{"formula": "hexagonal CdTe", "xc": "PBEsol", "remark": "without LO-TO splitting", "ω_max(Γ) [1/cm]": 145, "lab value": "CdTe (F-43m): highest zone-centre phonon 141 cm⁻¹ (Raman scattering)"}
{"formula": "SnGeSi2O8", "sg": "P2/m, #10", "xc": "PBE", "min. optical phonon freq. at Γ (imag. as negative) [1/cm]": 147.7, "average high-frequency dielectric constant": 4.070, "direction-averaged n(0)": 2.017}
{"formula": "NbTa2Ge3", "sg": "P-3m1, #164", "xc": "LDA", "DOS near EF (about ±0.2 eV) [states/eV per atom]": 0.649}
{"formula": "Zn6SeS2Te3", "sg": "P31m, #157", "case": "+1.6% biaxial strain parallel to (0001)", "xc": "PBEsol+D3", "energy relative to the unstrained structure [meV/atom]": 4.182, "mean biaxial stress (tension positive) [GPa]": 1.687}
{"formula": "MoW2NbSe8", "sg": "Pmm2, #25", "xc": "PBEsol", "DOS near EF (about ±0.4 eV) [states/eV per atom]": 0.265}
{"formula": "rock-salt YSb", "sg": "Fm-3m", "case": "at 4 GPa", "xc": "PET-OMAD-S (machine-learned potential)", "volume [Å³/atom]": 27.0, "lab value": "YSb (Fm-3m) at ambient pressure: volume 29.28 Å³/atom (diffraction)"}
{"formula": "Sn5Ge3", "sg": "P-43m, #215", "xc": "PBEsol", "volume [Å³/atom]": 30.1}
{"formula": "SnPb5S4Se2", "sg": "C2/m, #12", "case": "+1.5% strain applied along the [010] axis", "xc": "PET-OMAD-S (machine-learned potential)", "energy relative to the unstrained structure [meV/atom]": 0.811, "applied uniaxial stress (σ > 0 for tension) [GPa]": 0.651}
{"formula": "Zr3Mg", "sg": "Pm-3m", "xc": "r2SCAN", "DOS near EF (about ±0.2 eV) [states/eV per atom]": 1.064, "mean Fermi speed [10⁵ m/s]": 2.123}
{"formula": "AlAgPtRu", "sg": "F-43m, #216", "xc": "revPBE", "DOS near EF (about ±0.2 eV) [states/eV per atom]": 0.953, "mean Fermi speed [10⁵ m/s]": 3.276}
{"formula": "ZnBi2TiO6", "sg": "Amm2", "xc": "WC", "remark": "doubtful: it includes the strain energy of another functional's geometry", "formation energy per atom [eV atom⁻¹]": -1.79}
{"formula": "PbHgNa2Li4", "sg": "P4/mmm, #123", "xc": "PBE+D3(BJ)+SOC", "DOS near EF (about ±0.2 eV) [states/eV per atom]": 0.407}
{"formula": "GeSi3", "sg": "Cm, #8", "xc": "SevenNet-l3i5 (machine-learned potential)", "volume [Å³/atom]": 21.2}
{"formula": "Cd2BaP2", "sg": "P-3m1, #164", "case": "+1.6% biaxial strain parallel to (0001)", "xc": "PBEsol", "remark": "doubtful", "effective mass of electrons [mₑ]": 0.12}
{"formula": "Na2As2SnS6", "sg": "P-3, #147", "xc": "SevenNet-0 (machine-learned potential)", "min. optical phonon freq. at Γ (imag. as negative) [1/cm]": 56.13}
{"formula": "ZnMgO2", "sg": "C2/m, #12", "case": "+1% strain applied along the [010] axis", "xc": "r2SCAN", "remark": "without LO-TO splitting", "ω_max(Γ) [1/cm]": 589}